Computed values

[DFT (PBE)] C14 ZrAl2 (P63/mmc), at 4.5 GPa: calculated electronic band gap = 0.00 eV; vs measured: ZrAl2 (P63/mmc) at ambient pressure: band gap = 0 eV (a metal, no gap)
[PBE0@PBE] Zn4HfSnO8 (P2/m), on the lattice of Cd4HfSnO8: calculated electronic band gap = 3.56 eV
[DFT (r2SCAN)] CrMoCN (P3m1), +2% biaxial strain in the (0001) plane: calculated electronic band gap = 0.00 eV
[PBE0@PBE] HGaO₂ (Pmn2₁), on the lattice of HAlO2: calculated electronic band gap = 6.67 eV; vs measured: HGaO2 (Pnma): band gap = 5.27 eV (film)